Computed values

Zn2HgAsI3 (#6) by HSE06 hybrid DFT → computed Eg^dir 1.593 eV
PbFCl-type LaSeF (#129) by SCAN+rVV10 → computed Eg^dir 1.628 eV [lab value: band gap = 2.3 eV (powder, diffuse reflectance)]
CdPbF6 (#148), under biaxial strain of +3% in the (0001) plane by DD-RSH-CAM → computed Eg^dir 7.582 eV
YCuTe2 (#10) by HSE06 hybrid DFT → computed Eg^dir 1.218 eV